Calculated properties

Within BEEF-vdW, Co3W [R-3m, #166] is found to have a net magnetic moment of 0.2 μB per atom. Within SCAN+rVV10, potassium ferrate(V) (K3FeO4) [I4/mmm, #139] is found to have a net magnetic moment of 0.6 μB per atom. Al3Co2Fe [P4/mmm, #123] was studied in DFT (r2SCAN), where its net magnetic moment equals 0.1 μB per atom. L10 FePt [P4/mmm] was studied in HSE03, where its net magnetic moment equals 1.8 μB per atom. When FePt (P4/mmm) is measured, the net moment is 1.7 μB/atom. GaNi2Eu [P63/mmc, #194] was studied in DFT (r2SCAN), where its net magnetic moment equals 1.8 μB per atom. Within DFT (LDA), ReVSe2Te2 [P-6m2, #187] is found to have a net magnetic moment of 0.1 μB per atom. Within PBEsol+SOC, Ni2NpSi2 [I4/mmm, #139] is found to have a net magnetic moment of 0.0 μB per atom. Sm4SbSe3 [I4/mmm] (-3% biaxial strain in the (001) plane) was studied in hybrid DFT (HSE06) (remark: doubtful: the cells may be in different spin or electronic states, so their differences needn't come from the stated change), where its net magnetic moment equals 2.9 μB per atom. B2 CoFe [Pm-3m] (+4.5% biaxial strain in the (110) plane) was studied in HSEsol, where its net magnetic moment equals 2.5 μB per atom. Measurements on unstrained CoFe (ordered CsCl type, Pm-3m) find a saturation moment per atom of 2.5 μB (298 K, atomically ordered, approximate value). CuOF [Pna21, #33] was studied in DFT (LDA), where its net magnetic moment equals 0.0 μB per atom. PtCo3Ni [R3m] was studied in DFT (r2SCAN), where its net magnetic moment equals 1.3 μB per atom. Within AM05, Fe2TeS6 [P42/mnm, #136] is found to have a net magnetic moment of 0.5 μB per atom. Al2Co3Mn [P-3m1, #164] (under uniaxial strain of +3% in the [0001] direction) was studied in AM05, where its net magnetic moment equals 0.7 μB per atom. Within DFT (PBEsol), CrHfF6 [I4/mmm] (at 3 GPa) is found to have a net magnetic moment of 0.5 μB per atom. Within HSE03, Co6CAs2 [P-31m] (at 10 GPa) is found to have a net magnetic moment of 1.1 μB per atom. Fe2MnPt [Fm-3m] was studied in DFT (PBEsol), where its net magnetic moment equals 2.1 μB per atom.